[HSE06] Bi2Cu2O2TeSe (102) surface (P4mm), Cu termination above O and Se, from the bulk band edges: conduction band minimum below the vacuum level = 4.14 eV
[r2SCAN] Ta4Rh5Sb5 (312) surface (I-4), RhSb termination above Ta4Rh3Sb4, from the bulk band edges: conduction band minimum below the vacuum level = 3.65 eV
[r2SCAN+rVV10] monoclinic CsSnCl3 (010) surface, SnCl termination above Cl, Cl and 2 Cs, from the bulk band edges: conduction band minimum below the vacuum level = 3.08 eV; vs experiment: CsSnCl3 (Pm-3m): electron affinity 3.47 eV (film, IPES aligned with DFT DOS)
[HSE06] C10H8N14Zn (010) surface (P-1), N (out of 3 N) termination above N (out of HN2), a half-occupied layer of H, HN (out of HN2), 2 N (out of 3 N) and H, from the bulk band edges: conduction band minimum below the vacuum level = 2.45 eV
[r2SCAN] CuZn3InS5 (02-1) surface (P1), CuZn3InS5 termination above S, from the bulk band edges: conduction band minimum below the vacuum level = 4.10 eV
[HSE06] SrCuSeF (101) surface (P4/nmm), Se termination above CuF, from the bulk band edges: conduction band minimum below the vacuum level = 2.42 eV
[r2SCAN] Sr2Ca(BO3)2 (20-1) surface (C2/m), O termination above B, from the bulk band edges: conduction band minimum below the vacuum level = 0.86 eV
[HSE06] MgBeSn2As4 (I-4), (001) surface, ending in half a plane of As over MgSn, from the bulk band edges: conduction band minimum below the vacuum level = 4.12 eV
[HSE06] enargite Cu3AsS4 (010) surface, CuAsS2 termination above Cu2S2, from the bulk band edges: conduction band minimum below the vacuum level = 5.04 eV
[r2SCAN+U+rVV10] MnSeO4·5H2O (011) surface (P-1), O (out of OH) termination above a half-occupied layer of H, H (out of OH) and H, from the bulk band edges: conduction band minimum below the vacuum level = 3.29 eV
[HSE06] Ga3AlP4 (P-43m), (110) surface, ending in GaAlP2 over Ga2P2, from the bulk band edges: conduction band minimum below the vacuum level = 3.56 eV
[HSE06] Ruddlesden–Popper Ba3Sn2O7 (001) surface, O termination above Ba, from the bulk band edges: conduction band minimum below the vacuum level = 1.22 eV
[HSE06] CsRb2SiF7 (210) surface (P4/mbm), CsF (out of CsSiF) termination above 2 F, Rb, F, Rb, Si (out of CsSiF), F and F, from the bulk band edges: conduction band minimum below the vacuum level = -1.02 eV
[r2SCAN] Ag2ZnSiO4 (10-1) surface (Pc), O termination above 2 O, from the bulk band edges: conduction band minimum below the vacuum level = 5.36 eV
[r2SCAN+rVV10] Mg2Sn2AsP3 (11-1) surface (C2), MgSnAsP termination above MgSnP2, from the bulk band edges: conduction band minimum below the vacuum level = 4.06 eV
[r2SCAN] SrGaSbO (11-20) surface (P63mc), SrGaSbO termination above SrGaSbO, from the bulk band edges: conduction band minimum below the vacuum level = 2.49 eV
[HSE06] RhSnS (001) surface (P21/c), Sn termination above RhS, from the bulk band edges: conduction band minimum below the vacuum level = 4.26 eV
[r2SCAN+rVV10] BaCaAs2 (0001) surface (P-6m2), a half-occupied layer of Ba termination above As, from the bulk band edges (remark: The ionisation energy lies outside the usual range, so it may be wrong): conduction band minimum below the vacuum level = 1.22 eV
[r2SCAN] SrP7 (001) surface (P21/c), P termination above P, P, P, P and P, from the bulk band edges: conduction band minimum below the vacuum level = 4.22 eV
[HSE06] CsFe2Se3 (010) surface (Cmcm), Cs termination above Se, from the bulk band edges: conduction band minimum below the vacuum level = 3.11 eV
[r2SCAN+rVV10] Cs3Tl2Cl9 (01-12) surface (R-3c), a half-occupied layer of Cl termination above Cs, from the bulk band edges: conduction band minimum below the vacuum level = 4.93 eV
[r2SCAN] BaNd2PtO5 (P4/mbm), (100) surface, ending in Nd over 2 O, from the bulk band edges (remark: 4f levels left out): conduction band minimum below the vacuum level = 0.56 eV
[HSE06] C10H8CoN6O4S2 (100) surface (P-1), 2 H (out of CH2O) termination above S and 2 C, from the bulk band edges: conduction band minimum below the vacuum level = 4.27 eV
[r2SCAN] K2Na2IrO4 (P21/c), (10-2) surface, ending in K over Na, from the bulk band edges: conduction band minimum below the vacuum level = 0.82 eV
[HSE06] Cu2ZnGeTeS3 (20-1) surface (Cm), Cu2TeS termination above Zn, from the bulk band edges: conduction band minimum below the vacuum level = 4.53 eV
[r2SCAN] double perovskite Sr2InTaO6 (010) surface, O termination above O and SrO, from the bulk band edges: conduction band minimum below the vacuum level = 2.07 eV
[HSE06] Sc7Cl12 (10-10) surface (R3), Cl termination above Cl, Cl, Sc (out of ScCl), Cl, Sc, Cl, ScCl and Sc, from the bulk band edges: conduction band minimum below the vacuum level = 3.25 eV
[HSE06] KC6HO4Cl2·2H2O (100) surface (P21/c), a half-occupied layer of H termination above O, from the bulk band edges: conduction band minimum below the vacuum level = 4.12 eV
[HSE06] Cu2Al2Te3S (C2), (11-1) surface, ending in CuAlTeS over Al, from the bulk band edges: conduction band minimum below the vacuum level = 3.48 eV
[HSE06] Cs3SbS3 (P213), (100) surface, ending in S over 2 Cs, from the bulk band edges: conduction band minimum below the vacuum level = 0.69 eV
[HSE06] Rb2Se2 (P-62m), (10-10) surface, ending in Rb over 2 Se, Rb and Rb2Se2, from the bulk band edges: conduction band minimum below the vacuum level = 2.28 eV
[r2SCAN+U] 4H-BaSrMn2O6 (10-11) surface, BaO2 (out of BaO3) termination above Sr, from the bulk band edges: conduction band minimum below the vacuum level = 2.40 eV